Computed values

Formula & Symmetry & System & Theory & Average volume per atom [Å³ per atom] & experiment \\
\hline
Ta$_{2}$Zr & Fd$\bar{3}$m & - & PBEsol & 20 & - \\
L10 MnGa & P4/mmm & at 3 GPa & LDA & 12 & - \\
GeSi15 & Amm2 & +1.5% biaxial strain in the (010) plane & Tersoff (force field) & 21 & - \\
SnGeS$_{2}$ & Cm & - & revPBE & 24 & - \\
ε-CoSi & - & - & r2SCAN & 11 & - \\
Ti4IrPd3 & P4/mmm & - & MACE-MPA-0 (machine-learned potential) & 16 & - \\
In5P2As3 & Imm2 & +0.75% biaxial strain in the (010) plane & LDA & 27 & - \\
Nb$_{2}$AsP & Imm2 & -1% strain applied along the [001] axis & SevenNet-0 (machine-learned potential) & 17 & - \\
K5LiSe3 & P-62m & - & revPBE+D3(BJ) & 33 & - \\
TlScSe$_{2}$ & R$\bar{3}$m & -1.2% strain applied along the [0001] axis & r2SCAN & 26 & - \\
MgSn2ZnO4 & P3m1 & - & PBEsol & 15 & - \\
Ti$_{3}$HfN$_{4}$ & C2/m & ε$_{biax}$ = -1.2% in the (100) plane & GFN1-xTB (tight binding) & 9 & - \\
HfAl$_{2}$SrO$_{6}$ & P4/mmm & - & PBEsol & 10 & - \\
α-TiNBr & Pmmn & ε$_{biax}$ = +0.75% in the (001) plane & PBE+D3(BJ) & 18 & unstrained TiNBr (Pmmn): volume 18.26 Å³/atom (diffraction) \\
IrCoMo & Imma & - & PBEsol & 13 & - \\
Ta$_{3}$HfO$_{8}$ & R$\bar{3}$ & at 4.5 gigapascals & SevenNet-0 (machine-learned potential) & 11 & - \\